DFT results

HSE06 gives Ag2BeGeO4 in I-4 a theoretical band gap of 2.20 eV. DD-r2SCANH with spin-orbit coupling gives Mg5Sn3(CN2)2N6 in R-3m a theoretical band gap of 4.04 eV. HSE06 gives calcium telluride (CaTe) in P6₃/mmc a theoretical band gap of 2.39 eV. As measured, CaTe (Fm-3m) has an optical gap of 4.1 eV. r2SCAN+rVV10 gives Cs₃AsTe₃ in P2₁/c a theoretical band gap of 1.27 eV. MS2 predicts that CuIrY in Imma has a theoretical band gap of 0.00 eV. HSE06 gives Tl2SrTe2 in P-3m1 a theoretical band gap of 1.34 eV. r2SCAN+rVV10 predicts that KNaAuSb in Pmmn has a theoretical band gap of 0.85 eV. HSE06 gives SrLa₂O₆ in C2/m a theoretical band gap of 5.14 eV. r2SCAN gives Tl₂TeS in Fmmm a theoretical band gap of 0.00 eV. HSE06 predicts that SnCuY₃S₇ in P6₃ has a theoretical band gap of 2.55 eV. PBEsol predicts that Mo₅Ge₂As₂ in C2/m has a theoretical band gap of 0.00 eV. HSE06 predicts that AlCs₅O₄ in C2/c has a theoretical band gap of 3.03 eV. DD-RSH-CAM gives rhombohedral Ca3SiO5 in R3m a theoretical band gap of 6.67 eV. r2SCANh predicts that ZnMg₂N₂ in I4/mmm has a theoretical band gap of 1.35 eV. HSE06 gives MoInPbKO₆ in R3 a theoretical band gap of 3.39 eV. r2SCAN+rVV10 predicts that SnGa₄GeTe₂ in I-42m has a theoretical band gap of 0.41 eV.